Calculated properties

## HgSiN2 (P-6m2)
r²SCAN+D3(BJ) results
theoretical bandgap: 0.00 eV

## Mo₃ReS₈ (No. 25), -0.5% axial strain in the [001] direction
rev-vdW-DF2 results
theoretical bandgap: 0.00 eV

## Nb₂O₅ (No. 139)
DFT-LDA results
theoretical bandgap: 0.95 eV
expt.: Nb2O5 (phase not stated): band gap 3.49 eV

## Hf3Nb2Se8Te2 (P3m1), on the lattice of Hf3V2Se8Te2
DFT (PBE) results
theoretical bandgap: 0.00 eV

## HfZrTi₂O₈ (No. 6)
r²SCAN+rVV10 results
theoretical bandgap: 3.21 eV

## 14H-SiC
DFT (PBEsol) results
theoretical bandgap: 1.69 eV
expt.: SiC (6H, P63mc): band gap 3.0 eV (300 K, indirect)

## Mo₂SSe₃ (No. 156)
r2SCAN meta-GGA results
theoretical bandgap: 0.78 eV

## WCr3O12 (Pm), +3% biaxial strain in the (001) plane
DFT (PBEsol) results
theoretical bandgap: 1.10 eV

## WMoCuAl₅ (No. 123), (001)-plane biaxial strain: +1.6%, cell clamped out of plane
DFT (PBE) results
theoretical bandgap: 0.00 eV

## zinc-blende GaAs (F-43m), on the lattice of AlAs
HSE06@PBE results
theoretical bandgap: 1.19 eV
expt.: unstrained GaAs (sphalerite, F-43m): band gap 1.42 eV (298 K)

## MoSeTe (P-3m1)
GW (G0W0@PBE) results
theoretical bandgap: 0.78 eV

## W3MoSe8 (Imm2), +0.8% biaxial strain in the (010) plane
GFN1-xTB (tight binding) results
theoretical bandgap: 1.24 eV

## KBiTi2O6 (Fm-3m), on the lattice of KBiZr2O6
LAK results
theoretical bandgap: 1.39 eV
expt.: unstrained K0.5Bi0.5TiO3 (alloy, P4mm): optical gap 3.01 eV (ceramic, direct, UV-visible)

## ZnTe (No. 160)
HSE06 hybrid DFT results
theoretical bandgap: 2.09 eV
expt.: ZnTe (F-43m): band gap 2.26 eV (bulk)

## Li₂TaNbO₆ (No. 225)
DFT (PBEsol) results
theoretical bandgap: 1.94 eV

## Ni₂CuSn (No. 216), at 4.5 GPa
DFT (PBEsol) results
theoretical bandgap: 0.00 eV

## SnS₂ (No. 122), +2.4% (001) biaxial strain
WC results
theoretical bandgap: 1.79 eV
expt.: unstrained SnS2 (P-3m1): band gap 2.28 eV (single crystal, 300 K, indirect, XPS and IPES)

## W₂MoReS₈ (No. 25), +0.75% axial strain in the [100] direction
r2SCAN meta-GGA results
theoretical bandgap: 0.00 eV

## MgZn₃O₄ (No. 6)
DFT-LDA results
theoretical bandgap: 1.27 eV
expt.: Mg0.25Zn0.75O (alloy, wurtzite, P63mc): band gap 3.8 eV (film, 300 K, optical absorption)

## NaCaBr3 (Pm-3m)
GW (G0W0@LDA) results
theoretical bandgap: 5.15 eV

## Zn5S2Se3 (I-4m2)
optB86b-vdW results
theoretical bandgap: 1.41 eV
expt.: ZnS0.4Se0.6 (alloy, F-43m): band gap 2.83 eV (film, optical transmittance)

## NaFeF₃ (No. 63), ferromagnetic
PBE0 results
theoretical bandgap: 4.20 eV

## MgZn2O3 (P3m1)
HSE06@PBE results
theoretical bandgap: 2.99 eV
expt.: MgZn2O3 (alloy, P63mc): band gap 3.99 eV (film, optical transmission)

## GeSi₅N₈ (No. 6), (001)-plane biaxial strain: -3.6%, cell clamped out of plane
HSE06@PBE results
theoretical bandgap: 5.87 eV